Calculated properties

compound & space group & system & theory & remark & result & expt. \\
\hline
wurtzite AlN & P63mc & +3% uniaxial strain along [11-20] & DFT (PBEsol) & - & mean transverse strain -0.808 % & - \\
Sn2Si3 & R-3m & - & DFT (PBEsol) & - & density 4.190 g/cm³; mean distance to the nearest neighbour 2.506 Å; lattice constant a 4.160 Å; lattice constant c 51.04 Å; mean distance from the Sn site to its 4 nearest neighbours 2.575 Å & - \\
ZrSi$_5$N$_8$ & Pm & - & GFN1-xTB (tight binding) & - & bulk modulus 153 GPa & - \\
ZnCuTe$_2$ & Pmc2$_1$ & - & rSCAN & doubtful: it includes the strain energy of another functional's geometry & formation energy -0.3 eV/atom & - \\
MoWS$_3$Se & P3m1 & under 3 GPa & rev-vdW-DF2 & - & volume 18 Å³/atom & - \\
ordered Cd$_{0.5}$Hg$_{0.5}$S$_{0.25}$Se$_{0.25}$Te$_{0.5}$ & Pmm2 & - & PET-OMat-S (machine-learned potential) & - & shear modulus (Hill average) 13.52 GPa; Young's modulus (Hill average) 36.36 GPa; Poisson's ratio (Hill average) 0.345; longitudinal speed of sound in a polycrystal 2.998 km/s; transverse speed of sound in a polycrystal 1.458 km/s; elastic Debye temperature 153.0 K & - \\
fluorite-type lanthanum dihydride & Fm-3m & ε_[001] = +1.5%, uniaxial & PBE+D3(BJ) & without LO-TO splitting & highest zone-center phonon 967 cm-1 & - \\
GeSiO$_4$ & R-3m & - & rigid-ion Morse (force field) & - & volume 19 Å³/atom & - \\
fluorite-type SrCl2 & Fm-3m & +2.25% shear strain between [110] and [001] & DFT (PBEsol) & - & theoretical band gap 5.0 eV & unstrained SrCl2 (Fm-3m): band gap 7.5 eV (Cl K and L2) \\
In3Al2GaSe4Te2 & - & sheet & PBE+D4 & - & electron affinity 4.0 eV & - \\
B2 rubidium chloride & - & +3.6% strain along the [110] axis, no transverse cell relaxation & DFT (PBEsol) & - & static dielectric constant 9 & unstrained RbCl (Fm-3m): static permittivity 4.91 (single crystal, 298 K) \\
HfSeTe & - & 2D slab, +2.4% in-plane biaxial strain & DFT (PBE) & - & energy relative to the unstrained cell 8.236 meV/atom; mean in-plane stress, positive in tension 1.404 N/m & - \\
V$_2$ErYO$_8$ & I-4 & (001) in-plane biaxial strain of +1.5% & DFT (PBEsol) & - & volume 12 Å³/atom & - \\
Sn3Ge3Si2 & Pmm2 & - & PBE+D3(BJ) & - & theoretical band gap 0.0 eV & - \\
BiMn$_2$Br & P3m1 & - & HSEsol & - & theoretical smallest direct gap 0.530 eV; largest spin moment on one atom 4.463 μB & - \\
Cu$_2$AgCo$_5$ & Pm & - & EAM (force field) & without LO-TO splitting & highest zone-center phonon 282 cm-1 & - \\
Al$_2$Ga$_6$OsEu$_2$ & P4/mmm & - & PBE+U & - & largest spin moment on one atom 6.670 μB & - \\
Ga$_2$TeSe & P-6m2 & (0001) in-plane biaxial strain of -2.4% & DFT-LDA & - & volume 26 Å³/atom & - \\
Zr$_3$Hf$_3$N$_4$ & Cm & - & PET-OMat-S (machine-learned potential) & - & volume 14 Å³/atom & - \\
NbWS$_4$ & P-6m2 & - & PBE+D3(BJ) & - & formation energy -1.0 eV/atom & - \\
GaSc$_6$N$_7$ & Immm & (100) in-plane biaxial strain of -0.5% & DFT (PBEsol) & - & lattice constant a 3.150 Å; lattice constant b 4.444 Å; lattice constant c 21.78 Å; density 4.766 g/cm³; mean distance to the nearest neighbour 2.203 Å; shortest distance from N to its first shell of neighbours 2.171 Å & - \\
TaYLa$_2$O$_7$ & Cmmm & under 2.5 GPa & HSE06@PBE & - & theoretical smallest direct gap 4.880 eV & - \\
Sn$_3$Ge$_3$N$_8$ & Pm & (001) in-plane biaxial strain of -0.75% & DFT (PBEsol) & - & volume 14 Å³/atom & - \\
Zn$_3$Hg$_3$S$_5$Se & P3m1 & (0001) in-plane biaxial strain of -1% & HSE06 hybrid DFT & - & theoretical smallest direct gap 0.520 eV & - \\
Cr$_4$CdCaO$_8$ & Pmmn & - & PBE+U & - & magnetic moment 0.0 μB/atom & - \\
Nb$_2$Se$_3$Te & P-6m2 & P3m1 ordering, 15% unlike pairs & DFT (PBEsol) & doubtful: it includes the strain energy of another functional's geometry & energy relative to the P3m1 order with 20% unlike pairs 2.871 meV/atom & - \\
Cd$_5$SSe$_2$Te$_2$ & R3m & ε_[0001] = +0.5%, uniaxial & SevenNet-0 (machine-learned potential) & - & volume 32 Å³/atom & - \\
rutile vanadium dioxide & - & - & r2SCAN meta-GGA & doubtful: it includes the strain energy of another functional's geometry & formation energy -2.6 eV/atom & formation enthalpy -713 kJ/mol (tetragonal) \\
CuBi$_{2}$AlSe$_{5}$ & No. 156 & - & PBE+D3(BJ) & - & volume 24 Å³/atom & - \\
InY$_3$N$_4$ & R-3m & ε_[0001] = -1.6%, uniaxial & SevenNet-l3i5 (machine-learned potential) & - & volume 14 Å³/atom & - \\
cubic rubidium manganese fluoride & - & (001) in-plane biaxial strain of -4.5% & BLYP+U & - & magnetic moment 0.0 μB/atom & - \\
Na$_2$H$_2$AsCl & Pm & - & PET-OMat-S (machine-learned potential) & without LO-TO splitting & highest zone-center phonon 1913 cm-1 & - \\